Simulation summary

* ZnHf2N [Cmcm]: r²SCAN density 12.13 g/cm^3, energy above the lowest-energy combination of other phases 40 meV atom⁻¹, cohesive energy (E_coh) 5.89 eV per atom, DOS at EF 0.39 per eV per atom
* YScB2O6 [R-3], gap: HSE06: the Bethe-Salpeter equation (on r²SCAN's bands) Eb^BSE (lowest singlet exciton) 1.242 eV, energy offset ΔE of the lowest optically bright exciton from the lowest singlet state 0.000 meV, energy spacing from the lowest singlet exciton (S1) to the first nondark one 0.000 meV, total oscillator strength f_tot of the first bright exciton 0.39 per nm³, oscillator strength of the first bright exciton along its strongest polarization direction 1.2 per nm³, energy of the lowest singlet exciton relative to the lowest triplet 84.3 meV
* Pd2Bi [Cmc21]: r²SCAN+rVV10 ΔEf -0.23 eV per atom
* SnPd2Ba2 [Fdd2]: r²SCAN volume 28.6 Å^3/atom
* TaRu2 [I4/mmm], (103) surface: r²SCAN+rVV10 γ_surf 2.89 J/m2
* Cs2AgBiCl6 double perovskite [Fm-3m]: r²SCAN volume 31.6 Å^3/atom [measured: volume = 31.43 Å³/atom (293 K, diffraction)]
* AlSiO3 [P-31m]: r²SCAN+rVV10 largest principal value of the r2SCAN BTE lattice thermal conductivity tensor at 300 K 72.38 W m-1 K-1
* CrLaOS2 [Pnma]: r²SCAN ΔEf -2.29 eV per atom
* Sr2ZrSe4 [Pbam]: r²SCAN+rVV10 magnetic moment per atom 0.00 μ_B/atom
* Co4SnSb12 [Im-3]: r²SCAN volume 22.5 Å^3/atom
* Ta6Zn7 [R-3m]: anisotropic Eliashberg theory in r²SCAN r2SCAN superconducting critical temperature from the anisotropic Eliashberg equations 0.0 K
* sodium tellurate(IV) [P21/c], (100)-oriented surface: r²SCAN VBM depth below vacuum 4.96 eV
* BeHg2Te3 [Cc], temperature: 300: Boltzmann equation in r²SCAN+rVV10 isotropically averaged lattice contribution to the thermal conductivity at 300 K (vdW-corrected r2SCAN) 0.658 W m-1 K-1, κ_lat along the lowest-conductivity axis (T = 300 K, BTE, r²SCAN) 0.59 W m-1 K-1, lattice thermal conductivity anisotropy ratio κ_max/κ_min at 300 K (BTE, r2SCAN) 1.24, r2SCAN BTE mode-averaged phonon linewidth normalized by frequency at 300 K 5.09 %, relative coherence contribution to the lattice thermal conductivity at 300 K (BTE, r2SCAN) 14.88 %
* V2TlCl8 [C2/m]: HSE06 calculated band-gap energy 0.00 eV
* ScV2Al4 [I4/mmm], (112) surface: PBEsol WF 4.17 eV
* calcium pyroniobate [P-31m]: r²SCAN magnetic moment per atom 0.00 μ_B/atom